{"formula": "WMo", "sg": "Cmmm", "xc": "PBE", "average DOS within approximately ±0.2 eV of the Fermi level [states/eV per atom]": 0.545}
{"formula": "HgZnSeTe", "sg": "R3m, #160", "xc": "PET-MAD-S 1.6 (machine-learned potential)", "heat of formation [eV atom⁻¹]": -0.46}
{"formula": "K3NaMnCl6", "sg": "R-3c, #167", "case": "ferromagnetically ordered", "xc": "LDA", "largest atomic spin magnetic moment [μB]": 4.233}
{"formula": "chalcostibite-type copper antimony diselenide", "case": "+2.4% equibiaxial strain in (010)", "xc": "PBE", "computed bandgap energy [eV]": 0.55, "measured": "CuSbSe2 (Pnma): optical gap = 1.04 eV (taken as an indirect gap, at an unstated temperature, by diffuse reflectance, on a powder)"}
{"formula": "Mo2S3Se", "sg": "P3m1", "case": "-3% uniaxial strain along [1-100]", "xc": "PBE", "remark": "doubtful: it includes the strain energy of another functional's geometry", "ΔE vs. the undeformed cell [meV/atom]": 19.82}
{"formula": "CaSnO2", "sg": "R3m, #160", "xc": "PBE", "volumetric mass density [g/cm³]": 4.537, "mean nearest-neighbor separation [angstrom]": 2.197, "length of lattice vector a [angstrom]": 3.945, "c-axis lattice parameter [angstrom]": 15.54, "⟨d⟩ from the Ca site to its 4 NNs [angstrom]": 2.394}
{"formula": "HfZrO4", "sg": "P-4m2", "xc": "PBE", "length of lattice vector a [angstrom]": 3.608, "c-axis lattice parameter [angstrom]": 5.266, "volumetric mass density [g/cm³]": 8.084, "mean nearest-neighbor separation [angstrom]": 2.071}
{"formula": "hafnium(IV) oxide", "sg": "C2/m, #12", "xc": "SCAN", "remark": "doubtful: it includes the strain energy of another functional's geometry", "heat of formation [eV atom⁻¹]": -3.85, "measured": "HfO2 (monoclinic, P21/c): formation enthalpy = -1113 kJ/mol (298 K)"}
{"formula": "cubic mercury(II) telluride", "sg": "F-43m, #216", "case": "at 4 GPa", "xc": "PBE+D3", "atomic volume [Å^3/atom]": 32.9, "measured": "HgTe (F-43m) at ambient pressure: volume = 33.85 Å³/atom (diffraction)"}
{"formula": "WSSe", "case": "sheet, +3% in-plane uniaxial strain perpendicular to the shortest lattice vector", "xc": "GFN1-xTB (tight binding)", "ΔE vs. the undeformed cell [meV/atom]": 8.655, "2D uniaxial stress σ (positive in tension) [N/m]": 2.939}
{"formula": "ZrTi2N3", "sg": "P-3m1, #164", "case": "[0001] axis strained uniaxially by -0.75%", "xc": "PBE", "length of lattice vector a [angstrom]": 3.098, "c-axis lattice parameter [angstrom]": 7.509, "volumetric mass density [g/cm³]": 6.090, "mean nearest-neighbor separation [angstrom]": 2.167, "shortest N–neighbor distance in the first coordination shell [angstrom]": 2.148, "longest N bond length in the first coordination shell [angstrom]": 2.254}
{"formula": "lanthanum lutetium oxide", "sg": "P3m1, #156", "case": "uniaxial strain ∥ [0001]: +2%, transverse dimensions constant", "xc": "SevenNet-l3i5 (machine-learned potential)", "ΔE vs. the undeformed cell [meV/atom]": 2.448, "uniaxial stress (tension positive) [GPa]": 2.594}
{"formula": "ordered Si0.5Sn0.5", "sg": "P3m1, #156", "case": "+1.5% equibiaxial strain in (0001)", "xc": "PBEsol", "average DOS within approximately ±0.2 eV of the Fermi level [states/eV per atom]": 0.150}
{"formula": "ordered Sn0.5Si0.5O2", "sg": "Cmmm, #65", "case": "[001]–[010] shear strain: +6.75%", "xc": "r2SCAN+D3(BJ)", "harmonic mean of the directional hole effective masses [m_0]": 1.351, "ΔE vs. the undeformed cell [meV/atom]": 12.12, "τ [GPa]": 5.880}
{"formula": "Ti2TaNbN4", "sg": "P2/m, #10", "case": "[001]–[010] shear strain: +3.6%", "xc": "r2SCAN+rVV10", "average DOS within approximately ±0.2 eV of the Fermi level [states/eV per atom]": 0.420, "ΔE vs. the undeformed cell [meV/atom]": 6.840, "τ [GPa]": 6.112}
{"formula": "IrCuAl4", "sg": "I422, #97", "xc": "PBE", "atomic volume [Å^3/atom]": 15.4}
{"formula": "LaCoSb3", "sg": "C2/m, #12", "xc": "PBE", "remark": "doubtful: it includes the strain energy of another functional's geometry", "heat of formation [eV atom⁻¹]": -0.38}
{"formula": "ordered Ta0.25Nb0.75N", "sg": "P-6m2, #187", "xc": "optB86b-vdW", "computed bandgap energy [eV]": 0.00}
{"formula": "PtSeTe", "sg": "P3m1, #156", "xc": "PBE+D3(BJ)", "length of lattice vector a [angstrom]": 3.923, "c-axis lattice parameter [angstrom]": 4.900, "volumetric mass density [g/cm³]": 10.21, "mean nearest-neighbor separation [angstrom]": 2.610, "shortest Se–neighbor distance in the first coordination shell [angstrom]": 2.587, "longest Se bond length in the first coordination shell [angstrom]": 2.587}
{"formula": "Li2FeNiO4", "sg": "I-4m2, #119", "case": "+0.8% equibiaxial strain in (110)", "xc": "PBEsol", "net magnetization [μB/atom]": 0.43}
{"formula": "AlNbO4", "sg": "P-4m2", "case": "at 10 GPa", "xc": "PBEsol", "remark": "doubtful", "electron effective mass m* [m_0]": 0.71}
{"formula": "zinc indium telluride", "sg": "I-4, #82", "case": "+1% equibiaxial strain in (001), other strain components zero", "xc": "PET-OMAD-S (machine-learned potential)", "ΔE vs. the undeformed cell [meV/atom]": 1.317, "⟨σ∥⟩ (tension positive) [GPa]": 0.612}
{"formula": "Pt2Si", "sg": "P63/mmc", "case": "at 16 GPa", "xc": "PBEsol", "atomic volume [Å^3/atom]": 13.6, "measured": "Pt2Si (I4/mmm) at ambient pressure: volume = 15.49 Å³/atom (diffraction)"}
{"formula": "RuSi2", "sg": "Fm-3m, #225", "xc": "PET-OMat-S (machine-learned potential)", "remark": "doubtful: the cell is unstable against strain in DFT", "VRH shear modulus G [GPa]": 43.75, "Young's modulus E in the Hill approximation [GPa]": 120.8, "C11 [GPa]": 214.8, "C12 [GPa]": 145.2, "C44 [GPa]": 51.01}
{"formula": "cubic perovskite cesium trifluorozincate", "xc": "LDA", "atomic volume [Å^3/atom]": 14.1}
{"formula": "Ge2SbBiTe5", "sg": "P3m1, #156", "xc": "LDA", "atomic volume [Å^3/atom]": 28.5}
{"formula": "Na4BN2Cl", "sg": "P4/mmm, #123", "case": "at the lattice parameters of Cu4BN2Cl", "xc": "PBEsol", "remark": "without LO-TO splitting", "highest Γ-point phonon frequency [cm^-1]": 1668}
{"formula": "Ti12In2TlSn", "sg": "P-6m2, #187", "case": "[0001] axis strained uniaxially by +0.75%", "xc": "PW91", "computed bandgap energy [eV]": 0.00}
{"formula": "GeSb2Se4", "case": "sheet, +3.6% biaxial strain in its plane", "xc": "r2SCAN", "remark": "doubtful", "WF [eV]": 5.23}
{"formula": "AuCu3-type ScIn3", "sg": "Pm-3m, #221", "xc": "PBE", "remark": "doubtful", "average vF [10⁵ m/s]": 5.725}
{"formula": "half-Heusler ZrPtGe", "case": "at the lattice parameters of TiPtGe", "xc": "GW (G0W0 from PBE)", "computed direct band gap [eV]": 2.515}
{"formula": "zinc monoxide", "sg": "P4_2/mnm, #136", "case": "at 3 GPa", "xc": "PBEsol", "ΔV/V0 [%]": -2.203}